DFT results

formula & space group & case & functional & remark & direction-averaged hole mass mh (harmonic mean) [m0] & experiment \\
\hline
orthorhombic zirconium trisulfide & Cmcm & at 4.5 GPa & optB86b-vdW & doubtful & 1.405 & ZrS3 (P21/m) at ambient pressure: hole mass = 0.87 m_e (along b, nano-ARPES) \\